DFT results

orthorhombic cesium hafnium sulfide (Cs$_2$HfS$_3$) (Cmcm)
functional: HSE
V/N: 34.0 A^3/atom

BeGa2Se4 (I-4)
functional: r²SCAN
V/N: 22.4 A^3/atom

hexagonal rhenium osmium boride (ReOs$_3$B$_4$) (P-6m2)
functional: r²SCAN
energy relative to competing phases: 20 meV/atom
DOS at the Fermi level: 0.26 per eV per atom

rocksalt thallium monoiodide
functional: r²SCAN+rVV10
V/N: 42.0 A^3/atom
lab value: TlI (Pm-3m): volume 36.99 Å³/atom (diffraction)

monoclinic magnesium gold protactinium oxide (Mg$_2$Au$_3$PaO$_6$) (C2/m), gap: HSE06, wavelength: 589, thickness: 500
functional: r²SCAN
calculated Kane energy at the minimum direct band gap: 0.15 eV

Si: silicon with 2 B added and 3 Si removed, structure c658bd
functional: our DFT code (PBEsol)
ΔE vs. initial structure: -0.21 eV

gallium ejected from its lattice site in GaP under an applied strain of +1%
functional: VASP (LDA)
TDE: 9.12 eV
Frenkel-pair formation energy E$_{FP}$: 5.47 eV
return barrier: 0.377 eV
relaxation volume of the defect pair: -0.508 Å^3

half-Heusler LiMgP (F-43m), (211) surface
functional: r²SCAN+rVV10
surface energy: 1.16 J m-2

orthorhombic NaBiO$_3$ (sodium metabismuthate) (Cmcm)
functional: HSE
calculated E$_g$^dir: 1.99 eV

hexagonal Ba-Au-Bi compound BaAuBi (P-6m2), (11-22) surface
functional: r²SCAN+rVV10
vacuum work function: 3.46 eV

cubic actinium rhodium phosphide (Ac$_4$Rh$_3$P) (Pm-3m), (100) surface
functional: r²SCAN+rVV10
surface energy: 0.81 J m-2

monoclinic F1 O1 Pb1 (P2/c)
functional: optB86b-vdW
net magnetic moment μ: 0.00 μ_B/atom

trigonal Br1 Rh1 Te1 (P-3m1)
functional: vdW-DF-cx
density ρ: 7.17 g/cm^3
energy relative to competing phases: -12 meV/atom
DOS at the Fermi level: 0.17 per eV per atom

monoclinic chromium manganese nickel antimonide (CrMn$_3$NiSb$_4$) (Pm), (001) surface
functional: RPBE
RPBE adsorption energy of C: 3.16 eV
RPBE E$_{ad}$(CO): -1.06 eV
energy of adsorption of C minus that of CO using the Hammer–Hansen–Nørskov revised PBE (RPBE) functional: 4.22 eV

cubic BeAl$_2$O$_4$ (beryllium aluminium oxide) (Fd-3m)
functional: r²SCAN
net magnetic moment μ: 0.00 μ_B/atom

orthorhombic CaHfO$_3$ (calcium hafnium oxide) (Cmcm)
functional: r²SCAN
density ρ: 7.12 g/cm^3
energy relative to competing phases: 65 meV/atom
cohesion energy: 6.98 eV atom⁻¹

orthorhombic SiC (carborundum) (Pnnm), (010) surface
functional: r²SCAN
E$_{vac}$ − E$_{VBM}$ (semilocal DFT): 5.81 eV
electron affinity χ from a semilocal functional: 3.09 eV
lab value: SiC (4H, P63mc): electron affinity 3.7 eV; SiC (cubic, F-43m): ionisation energy 7 eV (photoemission threshold)

tetragonal Lu4 N4 O1 Y1 (I4/m), (130) surface
functional: GGA-PBE
vacuum work function: 1.80 eV

Sr center in Al$_{30}$Ga$_6$N$_{36}$
functional: HSE06 multiphonon capture (equal parabolas, linear coupling) plus radiative capture
log10(c$_p$): -10.7 cm³/s

orthorhombic potassium barium telluride (K$_2$BaTe$_2$) (Pnma)
functional: r²SCAN+rVV10
net magnetic moment μ: 0.00 μ_B/atom

monoclinic copper indium aluminum oxide (Cu$_5$In$_2$Al$_3$O$_{10}$) (C2/m)
functional: r²SCAN
density ρ: 5.78 g/cm^3
energy relative to competing phases: 61 meV/atom
cohesion energy: 5.02 eV atom⁻¹

rhombohedral As4 Cl1 Na1 O6 (R3m)
functional: vdW-DF3-opt2
V/N: 17.4 A^3/atom

tetragonal barium strontium molybdenum oxide (Ba$_2$Sr$_2$Mo$_3$O$_{10}$) (I4/mmm)
functional: r²SCAN+rVV10
net magnetic moment μ: 0.00 μ_B/atom

rhombohedral Cs-Hg compound CsHg (R-3m)
functional: r²SCAN
ΔH$_f$: -0.25 eV atom⁻¹